Computed values

Formula	Symmetry	Functional	Calculated smallest direct band-gap energy E_g,dir [eV]	observed
Ga2SiBr6	P-1, #2	r2SCAN+D4	3.30	-
antimony sesquioxide	Cmc21, #36	HSE06	3.93	Sb2O3 (Pccn): optical gap = 3.32 eV (taking the transition as direct, at an unstated temperature, by diffuse reflectance, on a powder)
potassium hafnium hydride KHfH5	P4/n, #85	PBE	3.03	-
scheelite-type yttrium chromate(V)	-	PBE+U	0.31	-